Simulation summary

In4Ga2TeSe5 (space group Cm), sheet, 1 layer | HSE06@PBE | calculated E<sub>g</sub>^dir: 1.834 eV
beta-Si<sub>3</sub>N<sub>4</sub>, (0001) surface, 5.8 Å film | PBE0@PBE | calculated E<sub>g</sub>^dir: 4.463 eV [experimental value: bulk Si3N4 (c (cubic), Fd-3m): band gap 4.8 eV]
rhombohedral ordered Cd<sub>0.5</sub>Zn<sub>0.5</sub>Se<sub>0.5</sub>Te<sub>0.5</sub> (space group R3m), (11-20) surface, 8.8 Å film | HSE06@PBE | calculated E<sub>g</sub>^dir: 2.167 eV
trigonal BeZn<sub>2</sub>S<sub>3</sub> (space group P3m1), (11-20) surface, 3.7 Å film | HSE06@PBE | calculated E<sub>g</sub>^dir: 4.570 eV
monoclinic ordered Hf<sub>0.5</sub>Ti<sub>0.5</sub>S<sub>2</sub> (space group Pc) | DFT (PBE) | calculated E<sub>g</sub>^dir: 0.658 eV
rhombohedral InAlO<sub>3</sub> (space group R3m), (11-20) surface, 9.8 Å film | HSEsol | calculated E<sub>g</sub>^dir: 2.767 eV
tetragonal Al<sub>2</sub>GaAs<sub>3</sub> (space group I-4m2), (100) surface, 4.0 Å film | DFT (PBEsol) | calculated E<sub>g</sub>^dir: 1.766 eV
Sb2Se3 (space group Pnma), sheet, 3 layers | DFT-LDA | calculated E<sub>g</sub>^dir: 0.776 eV [experimental value: bulk Sb2Se3 (orthorhombic, Pnma): smallest direct gap 1.17 eV (298 K)]
Li2O (space group Fm-3m), (111) surface, 5.3 Å film | DFT (PBE) | calculated E<sub>g</sub>^dir: 2.849 eV
In2SeS (space group Pm), sheet, 2 layers | HSE06 hybrid DFT | calculated E<sub>g</sub>^dir: 2.104 eV
rhombohedral ordered In<sub>0.5</sub>Al<sub>0.5</sub>P<sub>0.5</sub>Sb<sub>0.5</sub> (space group R3m), (11-20) surface, 6.4 Å film | DFT (PBE) | calculated E<sub>g</sub>^dir: 0.205 eV
rock-salt CsF (space group Fm-3m) | HSE06 hybrid DFT | calculated E<sub>g</sub>^dir: 7.512 eV
CdZnSSe (space group P3m1), (11-20) surface, 8.2 Å film | HSE06@PBE | calculated E<sub>g</sub>^dir: 2.657 eV [experimental value: Cd0.5Zn0.5S0.5Se0.5 (wurtzite, P63mc): band gap 2.43 eV (film, 300 K, optical transmission)]
SnO2 (space group P3221) | HSE06@PBE | calculated E<sub>g</sub>^dir: 3.299 eV [experimental value: SnO2 (rutile, P42/mnm): band gap 3.54 eV (298 K, direct)]
chalcopyrite AgGaS2 (space group I-42d) | PBE0@PBE | calculated E<sub>g</sub>^dir: 2.945 eV [experimental value: band gap 2.68 eV (chalcopyrite)]
tetragonal GeO<sub>2</sub> | DFT-LDA | calculated E<sub>g</sub>^dir: 1.284 eV [experimental value: band gap 4.68 eV (rutile, 10 K, optical absorption)]
orthorhombic ordered GeS<sub>0.5</sub>Se<sub>0.5</sub> (space group Pmc2<sub>1</sub>), 2D form, 2 layers | HSE06@PBE | calculated E<sub>g</sub>^dir: 1.667 eV [experimental value: bulk GeS0.5Se0.5 (alloy, Pnma): smallest direct gap 1.38 eV (polarised absorption and photoreflectance)]
monoclinic Al<sub>2</sub>GeSiO<sub>7</sub> (space group Cm), (010) surface, 11.8 Å film | r²SCAN+D3(BJ)-ATM | calculated E<sub>g</sub>^dir: 3.804 eV
rhombohedral WSSe (space group R3m), 2D form, 3 layers | DFT (PBE) | calculated E<sub>g</sub>^dir: 0.386 eV [experimental value: WSSe (alloy, P63/mmc): optical gap 1.77 eV (1 layer, micro-photoluminescence peak)]
K2HgO2 (space group I4/mmm), (110) surface, 8.3 Å film | BLYP | calculated E<sub>g</sub>^dir: 1.843 eV
t-HfO<sub>2</sub>, (100) surface, 8.9 Å film | DFT (PBEsol) | calculated E<sub>g</sub>^dir: 3.260 eV [experimental value: bulk HfO2 (monoclinic, P21/c): smallest direct gap 5.61 eV (powder, 300 K, diffuse reflectance)]
C (space group Fd-3m), (111) surface, 12.3 Å film, hydrogen-capped | HSE06@PBE | calculated E<sub>g</sub>^dir: 3.385 eV [experimental value: bulk C (Fd-3m): smallest direct gap 7.3 eV (ultraviolet reflectance with Kramers-Kronig analysis)]
BaCaF4 (space group R-3m) | optB88-vdW | calculated E<sub>g</sub>^dir: 6.664 eV
columbite TiO<sub>2</sub>, (010) surface, 11.0 Å film | SCAN | calculated E<sub>g</sub>^dir: 2.987 eV [experimental value: bulk TiO2 (anatase, I41/amd): smallest direct gap 3.5 eV]